Calculated properties

We ran r²SCAN+D3(BJ)-ATM on rutile-type copper difluoride (P4$_2$/mnm) (+2.4% biaxial strain in the (001) plane) and found that its density of states within about 0.2 eV of the Fermi energy is 0.207 states/eV per atom, its spin polarization near the Fermi level is -100 % and its highest spin moment of any atom is 0.780 μ_B. As measured, CuF2 (P21/c) has an ordered moment of 0.75 μB (for Cu, at 1.9 K, by neutron diffraction, on a powder). When Janus SnSSe is calculated with MACE-MPA-0+D3(BJ) (machine-learned potential), the G$_{Hill}$ is 19.48 GPa, the Hill-averaged Young's modulus is 48.66 GPa, the elastic stiffness coefficient c$_{11}$ is 109.7 GPa, the elastic stiffness coefficient c$_{12}$ is 37.78 GPa, the elastic stiffness coefficient c$_{13}$ is 8.33 GPa and the elastic stiffness coefficient c$_{33}$ is 30.36 GPa. We ran PBEsol on orthorhombic Al$_6$P$_5$As (C222) and found that its mass per unit volume is 2.603 g/cm^3, its mean nearest-neighbor separation is 2.375 Å, its a is 5.503 Å, its b lattice parameter is 16.50 Å, its lattice constant c is 5.503 Å and its mean Al-site bond distance (CN = 4) is 2.383 Å. When rhombohedral HfSiC$_2$ (R3m) is calculated with PBE (remark: doubtful), the CBM effective mass is 0.45 mₑ. When ZrGe2SiO8 (Cmmm) (+1.6% biaxial strain in the (001) plane) is calculated with PBE, the volume per atom is 10.4 Å³ per atom. We ran PBE+D3(BJ) on TiSnS2Se2 (P3m1) (-2% biaxial strain in the (0001) plane) and found that its volume per atom is 21.4 Å³ per atom. We ran vdW-DF2 on Ru (Fm-3m) and found that its incompressibility is 245 GPa. When Ru (P63/mmc) is measured, the bulk modulus is 320 GPa. When trigonal VFeC (P3m1) is calculated with AM05, the density of states within about 0.2 eV of the Fermi energy is 1.039 states/eV per atom, the Fermi velocity averaged over the Fermi surface is 2.231 10⁵ m/s, the spin polarization near the Fermi level is 1.54 % and the highest spin moment of any atom is 0.680 μ_B. We ran PBEsol on cubic ScPb$_2$PS$_6$ (Fm$\bar{3}$m) and found that its a is 9.356 Å, its mass per unit volume is 5.536 g/cm^3 and its mean nearest-neighbor separation is 2.460 Å. We ran PBE on a 2D sheet of niobium(IV) sulfide (NbS$_2$) and found that its work function Φ is 6.08 eV. When tetragonal Sr$_2$PbHf$_3$O$_9$ (P4/mmm) (at 4 GPa) is calculated with PBE, the a is 4.111 Å, the lattice constant c is 12.34 Å, the mass per unit volume is 8.460 g/cm^3 and the mean nearest-neighbor separation is 2.221 Å. We ran PBEsol on monoclinic La$_4$B$_2$N$_5$ (C2/m) and found that its a is 12.53 Å, its b lattice parameter is 3.640 Å, its lattice constant c is 9.090 Å, its mass per unit volume is 6.721 g/cm^3, its mean nearest-neighbor separation is 1.939 Å and its β angle of the conventional unit cell is 129.5 degrees.